Formula  Symmetry  System  Method  Remark  Result  experimental value
ordered YOBr0.5I0.5  #99  Te-for-Br substitution, 1 in 4  r2SCAN+rVV10  doubtful: differences from other cells or methods may come from unequal k-meshes, smearings or other settings  maximum site-projected spin moment 0.641 μB  -
MnNaK2Cl6  #87  -  PBEsol+U  -  maximum site-projected spin moment 3.991 μB  -
Ti2HfBa3O9  #164  Ga-for-Ti substitution, 1 in 6  SCAN+rVV10  -  maximum site-projected spin moment 0.051 μB  -
NdTeCl  P4/nmm  -  PBEsol+U+SOC  -  maximum site-projected spin moment 2.834 μB; maximum on-site orbital magnetic moment (absolute value) 1.855 μB  -
TbTaO4  C2/c  -  MGGAC  -  maximum site-projected spin moment 5.838 μB  ordered moment = 7.5 μB (monoclinic fergusonite (M), for Tb, 1.5 K, powder neutron diffraction)
NiCo3  #221  (111) facet, 6.0 Å film  DFT-LDA  -  maximum site-projected spin moment 1.666 μB  -
ZrTi2CrN4  #160  (11-20) facet, 6.1 Å film  HISS  doubtful: the result may have an error that comes from the set-up or the analysis  maximum site-projected spin moment 2.848 μB  -
HgMnK2Cl6  #2  (110) facet, 3.6 Å film  r2SCAN meta-GGA  not the ground state  maximum site-projected spin moment 4.464 μB  -
ULi2Br6  #12  -  HSE06 hybrid DFT  -  maximum site-projected spin moment 2.077 μB  -
MoV2TiO10  #75  neutral vanadium monovacancy, 28-atom cell  r2SCAN+rVV10  doubtful: differences from other cells or methods may come from unequal k-meshes, smearings or other settings  maximum site-projected spin moment 0.410 μB  -
GaCrAg2F8  #65  -  vdW-DF-cx  -  maximum site-projected spin moment 2.742 μB  -
HNiOCl  #160  (010) facet, 8.1 Å film  r2SCAN meta-GGA  doubtful: the result may have an error that comes from the set-up or the analysis  maximum site-projected spin moment 1.659 μB  -
Y2VO5  C2/c  -  r2SCAN meta-GGA  -  maximum site-projected spin moment 0.754 μB  -
Ca3Na6Ge3SeBr17  #1  -  PBEsol+D3(BJ)  -  maximum site-projected spin moment 0.229 μB  -
TlRuF6  #166  (11-20) facet, 3.8 Å film  DFT-LDA  -  maximum site-projected spin moment 1.925 μB  -
ordered Ni2Sn0.5Si0.5O4  #216  -  DFT-LDA  -  maximum site-projected spin moment 1.544 μB  -
Sr2MnZnO2S2  Cm  -  AK13  -  maximum site-projected spin moment 4.384 μB  -
PtCuF6  #2  Cr-for-Cu substitution (site 1 of 2), 1 in 6  r2SCAN meta-GGA  doubtful  maximum site-projected spin moment 2.535 μB  -
PbHgEu  #186  -  r2SCAN meta-GGA  -  maximum site-projected spin moment 6.560 μB  -
TaGdNaKO5  #129  -  PBEsol+SOC  doubtful  maximum site-projected spin moment 6.733 μB; maximum on-site orbital magnetic moment (absolute value) 0.017 μB  -
Mg16O4AsS11  #8  -  DFT (PBEsol)  -  maximum site-projected spin moment 0.437 μB  -
NbCrCa2O6  #14  (010) facet, 11.0 Å film  r2SCAN meta-GGA  not the ground state  maximum site-projected spin moment 2.493 μB  -
InMgF5  #15  neutral F monovacancy (site 1 of 3), 28-atom cell  HSE06 hybrid DFT  doubtful: differences from other cells or methods may come from unequal k-meshes, smearings or other settings  maximum site-projected spin moment 0.153 μB  -
InRuBa2O6  #225  -  DFT-LDA  not the ground state  maximum site-projected spin moment 1.860 μB  -
Al15Cd4GeAs16S4  #160  -  r2SCAN+D3(BJ)  doubtful: the moment doesn't fit the electron count, so bands are partly filled on this k-mesh  maximum site-projected spin moment 0.121 μB  -
Cr2MnAg2S6  #12  (010) facet, 10.2 Å film  HSE06 hybrid DFT  -  maximum site-projected spin moment 3.565 μB  -
NbVO4  #88  (001) facet, 10.1 Å film  BEEF-vdW  -  maximum site-projected spin moment 1.786 μB  -
VZnO3  #63  -  TM  -  maximum site-projected spin moment 0.990 μB  -
PtMnSe2S2  #10  -  DFT-LDA  not the ground state  maximum site-projected spin moment 2.791 μB  -
Cr2YbSi2  #139  Lu-for-Yb substitution, 1 in 5  DFT (PBEsol)  -  maximum site-projected spin moment 0.258 μB  -
CrAg2O2  #164  -  HSE12s  -  maximum site-projected spin moment 2.588 μB  -
UAs (uranium monoarsenide)  #225  -  r2SCAN+SOC  doubtful: the cells may be in different spin or electronic states, so their differences needn't come from the stated change  maximum site-projected spin moment 2.165 μB; maximum on-site orbital magnetic moment (absolute value) 1.639 μB  ordered moment = 1.93 μB (rock-salt, for U, antiferromagnetic phase between 66 and 128 K, neutron diffraction)